Calculated properties

β-InSe (P6_3/mmc) by HSE06@PBE → calculated band gap 0.99 eV [measured: band gap 1.27 eV (300 K, optical absorption)]
strontium zirconium tin oxide Sr2ZrSnO6 (P4/mmm) by PBEsol → calculated band gap 3.62 eV
delafossite AgTaN2, +2% (0001) biaxial strain by PBEsol → calculated band gap 0.85 eV
Ag4ClI3 (P3m1), uniaxially strained by -1% along [11-20] by PBE+D3(BJ) → calculated band gap 1.08 eV